Formula	Space group	Case	Functional	Theoretical band gap [eV]	experiment
(110)-oriented zinc-blende Sn₀.₅Ge₀.₅ surface	-	4.3 Å thick hydrogen-passivated film	PBEsol	1.5	-
(112̄0)-oriented WMo₂ surface	P3̄m1, no. 164	11.2-Å-thick slab	PBE	0.0	-
MgZn3O4	P3m1	-	HSE06@PBE	2.9	Mg0.25Zn0.75O (alloy, wurtzite, P63mc): band gap = 3.8 eV (film, 300 K, optical absorption)
ordered Hf₀.₅Zr₀.₅O₂	I4₁/a, no. 88	-	PBEsol0	6.6	-
(100)-oriented β-NaFeO2-type zinc germanium dinitride surface	-	8.3-Å-thick slab	revPBE	1.1	ZnGeN2 (Pna21): band gap = 3.4 eV (vapor-liquid-solid grown, photoluminescence)
Ba₂H₃NSe₆	P6̄2m, no. 189	-	HSE06@PBE	0.8	-
(001)-oriented alpha-cristobalite silicon dioxide surface	P4₁2₁2, no. 92	5.3-Å-thick slab	PBE+D3(BJ)	3.3	bulk SiO2 (amorphous, fused silica): band gap = 8.9 eV
CoIr	P4/mmm	-	optB88-vdW	0.0	-
(112̄0)-oriented ordered In₀.₅Al₀.₅N surface	R3m, no. 160	6.7-Å-thick slab	PBEsol+D3	1.0	In0.5Al0.5N (alloy, wurtzite, P63mc): optical gap = 2.56 eV (film, sputtered on sapphire, degenerate n-type 10^20-10^21 cm-3, Burstein-Moss shifted)
In2AlNP2	P3m1	(11-20) surface, 7.7 Å film	HSEsol	1.6	-
ordered Cd₀.₅Hg₀.₅Te	P4̄m2, no. 115	-	PBE+D4	0.0	-
ordered GaTe₀.₅S₀.₅	Pmn2₁, no. 31	-	GW (G0W0 from PBE)	1.4	-
ordered GeSe₀.₂₅S₀.₇₅	-	sheet	r2SCAN	1.3	-
YTaMo₂W₂	Imm2, no. 44	-	PW91	0.0	-
WMoSe₂Te₂	Pm, no. 6	sheet, thickness 1 layer	rev-vdW-DF2	1.3	-
In2PSb	P3m1	-	optB86b-vdW	0.0	-
Be₃ZnSTe₃	R3m, no. 160	-	PW91	1.7	-
perovskite barium tin oxide	-	-	HSE06	2.4	band gap = 3.1 eV (perovskite)
(100)-oriented HfSnO₄ surface	Cmmm, no. 65	13.4-Å-thick slab	HSE06@PBE	3.3	-
CoPdNiSi6	Imm2	(100) surface, 5.7 Å film	PBEsol	0.0	-
HfZrTiGeO8	Pmmm	-	HSE03	2.8	-
delta′-NbN	P63/mmc	(10-10) surface, 10.2 Å film	r2SCAN	0.0	bulk NbN (Fm-3m): band gap = 0 eV (a metal, no gap)
PtRuPd₂Ni₂Si₃	Amm2, no. 38	-	PBEsol	0.0	-
InGa2Al2As5	Cm	(010) surface, 4.1 Å film	PBE+D3	1.7	-